* wurtzite zinc(II) sulfide (#186): DFT (PBEsol) volume 19.3 Å³/atom; vs experimental value: volume = 19.81 Å³/atom (diffraction)
* skutterudite Fe₄CeP₁₂: r²SCAN, at 300 K with vibrations volume 13.9 Å³/atom
* rhombohedral TlBiTe₂ (thallium bismuth ditelluride) (#166): hybrid DFT (HSE06) volume 35.5 Å³/atom
* cubic EuBa₂SbO₆ (#225): r²SCAN0 volume 15.2 Å³/atom; vs experimental value: volume = 15.29 Å³/atom (diffraction)
* Co2Si (Pnma): MS2 volume 10.4 Å³/atom; vs experimental value: volume = 10.89 Å³/atom (diffraction)
* caesium silver antimony chloride double perovskite (#225): PBE+D3 volume 30.6 Å³/atom; vs experimental value: volume = 30.32 Å³/atom (213 K, diffraction)
* monoclinic samarium(III) oxide: r²SCAN0 volume 14.8 Å³/atom; vs experimental value: volume = 14.97 Å³/atom (diffraction)
* alpha-calcium tetraborate: DFT (PBE) volume 10.3 Å³/atom
* W5B21 (P63/m): PBE0 volume 8.4 Å³/atom
* tetragonal PdSe (palladium monoselenide) (#135): B3LYP volume 21.1 Å³/atom; vs experimental value: volume = 19.50 Å³/atom (153 K, diffraction)
* hexagonal zirconium germanide (Zr₅Ge₃) (#193): PET-OMATPES (a learned potential that was trained on r²SCAN), at its own relaxed structure and not DFT's volume 19.8 Å³/atom
* tetragonal platinum monosulfide: vdW-DF-cx volume 18.5 Å³/atom; vs experimental value: volume = 18.36 Å³/atom (diffraction)
* tetragonal sodium aluminum fluoride (Na₅Al₃F₁₄) (#128): DFT (PBEsol) volume 11.7 Å³/atom; vs experimental value: volume = 11.63 Å³/atom (diffraction)
* La5Ge3 (P63/mcm): AM05 volume 29.2 Å³/atom
* Fe2TiO4 (Imma): RPBE volume 11.2 Å³/atom; vs experimental value: Fe2TiO4 (Fd-3m): volume = 11.14 Å³/atom (diffraction)
* β-uranyl oxide: BEEF-vdW volume 16.2 Å³/atom; vs experimental value: UO3 (Pm-3m): volume = 17.82 Å³/atom (diffraction)